Computed values

We ran PBEsol on B2 ScRu (space group Pm-3m) (at 8 GPa) (remark: without LO-TO splitting) and found that its highest optical phonon frequency at Γ is 239 cm^-1.
When GaAlN2 (space group Pmc21) (on the lattice of InAlN2) is calculated with PET-OMat-S (machine-learned potential) (remark: without LO-TO splitting), the highest optical phonon frequency at Γ is 574 cm^-1.
We ran PBE+D3(BJ) on In₃GaTe₂Se₂ (space group P3m1) (uniaxial [1-100] strain of -4.5%) (remark: without LO-TO splitting) and found that its highest optical phonon frequency at Γ is 250 cm^-1.
When Ga₄Sb₃N (space group P-43m) is calculated with r2SCAN (remark: without LO-TO splitting), the highest optical phonon frequency at Γ is 412 cm^-1.
When ZrAlC₂ (space group P4/mmm) is calculated with PET-OMAD-S (machine-learned potential) (remark: without LO-TO splitting), the highest optical phonon frequency at Γ is 678 cm^-1.
When NaCuNb₂O₆ (space group R3) is calculated with SevenNet-l3i5 (machine-learned potential) (remark: without LO-TO splitting), the highest optical phonon frequency at Γ is 827 cm^-1.
When CdTe (uniaxial [111] strain of -4.5%, laterally clamped) is calculated with PBE (remark: without LO-TO splitting), the highest optical phonon frequency at Γ is 142 cm^-1. Experiment gives unstrained CdTe (F-43m) a highest zone-centre phonon of 141 cm⁻¹ (Raman scattering).
We ran PET-OMat-S+D3(BJ) (machine-learned potential) on CaMgAsI (space group Pmm2) (+2% biaxial strain in the (001) plane) (remark: without LO-TO splitting) and found that its highest optical phonon frequency at Γ is 331 cm^-1.
When NaZnAs (space group P4/nmm) (under biaxial strain of +2.25% in the (001) plane) is calculated with SevenNet-l3i5 (machine-learned potential) (remark: without LO-TO splitting), the highest optical phonon frequency at Γ is 176 cm^-1.
When In₆AsPO₈ (space group P23) is calculated with SevenNet-0 (machine-learned potential) (remark: without LO-TO splitting), the highest optical phonon frequency at Γ is 836 cm^-1.
When Ba₂SrZr₃O₉ (space group Cmmm) is calculated with rigid-ion Morse (force field) (remark: without LO-TO splitting), the highest optical phonon frequency at Γ is 892 cm^-1.
We ran CHGNet 0.3.0 (machine-learned potential) on WMo (space group Cmmm) (+1.5% biaxial strain in the (010) plane) (remark: without LO-TO splitting) and found that its highest optical phonon frequency at Γ is 147 cm^-1.
We ran rev-vdW-DF2 on YLuCl₆ (space group C2) (remark: doubtful: the cell may not be fully relaxed; without LO-TO splitting) and found that its highest optical phonon frequency at Γ is 266 cm^-1.
We ran PET-MAD-S 1.6 (machine-learned potential) on wurtzite LiCl ([0001], [11-20] shear strain component = +4.5%) (remark: without LO-TO splitting) and found that its highest optical phonon frequency at Γ is 375 cm^-1. As measured, LiCl (Fm-3m) has a highest zone-centre phonon of 201 cm⁻¹ (film, far-infrared transmission).
When NaCl-type NaBr (under biaxial strain of -1.2% in the (001) plane) is calculated with PBE+D3(BJ) (remark: without LO-TO splitting), the highest optical phonon frequency at Γ is 160 cm^-1. Measurements on NaBr (Fm-3m) find a highest zone-centre phonon of 135 cm⁻¹ (film, far-infrared transmission).
When Sn₂Ge₃Si₇ (space group P3m1) is calculated with SevenNet-0 (machine-learned potential) (remark: without LO-TO splitting), the highest optical phonon frequency at Γ is 419 cm^-1.
When Fe₂Co₂Pt (space group R3m) is calculated with MACE-MPA-0 (machine-learned potential) (remark: without LO-TO splitting), the highest optical phonon frequency at Γ is 229 cm^-1.
When Ga₄TeSe₂S (space group P3m1) is calculated with SevenNet-l3i5+D3(BJ) (machine-learned potential) (remark: without LO-TO splitting), the highest optical phonon frequency at Γ is 291 cm^-1.
When Ac₂ZnPb (space group Fm-3m) is calculated with PBEsol (remark: without LO-TO splitting), the highest optical phonon frequency at Γ is 91 cm^-1.
We ran PET-MAD-S 1.6 (machine-learned potential) on Sn₂PbSi (space group P-4m2) (in the Sn₂GeSi lattice) (remark: without LO-TO splitting) and found that its highest optical phonon frequency at Γ is 378 cm^-1.
We ran PBEsol on an isolated sheet of SnBiSbTe₄ (biaxial in-plane strain ε = +1.5%) (remark: without LO-TO splitting) and found that its highest optical phonon frequency at Γ is 159 cm^-1.
When hexagonal diamond Si is calculated with PBE (remark: without LO-TO splitting), the highest optical phonon frequency at Γ is 498 cm^-1. Measurements on it find a highest zone-centre phonon of 516 cm⁻¹ (4-layer polytype, powder, Raman at room temperature).
When SnGe₂SiO₈ (space group Immm) is calculated with rigid-ion Morse (force field) (remark: without LO-TO splitting), the highest optical phonon frequency at Γ is 1001 cm^-1.
When PtCoGeSi (space group Pm) is calculated with PET-OMat-S (machine-learned potential) (remark: without LO-TO splitting), the highest optical phonon frequency at Γ is 389 cm^-1.
We ran PET-OMat-S (machine-learned potential) on Pb₂SSe (space group R-3m) (at 1.5 GPa) (remark: without LO-TO splitting) and found that its highest optical phonon frequency at Γ is 190 cm^-1.
We ran PBEsol on a sheet of ZrSnSe4 (-1.2% biaxial strain in its plane) (remark: without LO-TO splitting) and found that its highest optical phonon frequency at Γ is 247 cm^-1.
We ran GFN1-xTB (tight binding) on Sn3Si5 (space group R3m) (remark: without LO-TO splitting) and found that its highest optical phonon frequency at Γ is 492 cm^-1.
We ran Tersoff (force field) on GeSi₃ (space group Fmm2) (uniaxial [001] strain of -0.5%) (remark: without LO-TO splitting) and found that its highest optical phonon frequency at Γ is 551 cm^-1. Measurements on Si0.75Ge0.25 (diamond-type random alloy, Fd-3m) find a highest zone-centre phonon of 502 cm⁻¹ (film, 300 K, Raman scattering).
We ran SevenNet-l3i5 (machine-learned potential) on SrLaAlO₄ (space group I4mm) (remark: without LO-TO splitting) and found that its highest optical phonon frequency at Γ is 625 cm^-1.
When rutile TiO2 (space group P42/mnm) (+1.5% biaxial strain in the (001) plane) is calculated with GFN1-xTB (tight binding) (remark: without LO-TO splitting), the highest optical phonon frequency at Γ is 640 cm^-1. In experiments on unstrained TiO2 (rutile, P42/mnm), the highest zone-centre phonon is 826 cm⁻¹ (B2g, highest Raman-active mode).
We ran MACE-MPA-0+D3(BJ) (machine-learned potential) on orthorhombic ZnSb (uniaxial [100] strain of +2%) (remark: without LO-TO splitting) and found that its highest optical phonon frequency at Γ is 202 cm^-1. Measurements on unstrained ZnSb (orthorhombic, Pbca) find a highest zone-centre phonon of 195 cm⁻¹ (single crystal, infrared reflectivity).
We ran PBE on LiPdGa₂ (space group Fm-3m) (under biaxial strain of +2.4% in the (001) plane) (remark: without LO-TO splitting) and found that its highest optical phonon frequency at Γ is 340 cm^-1.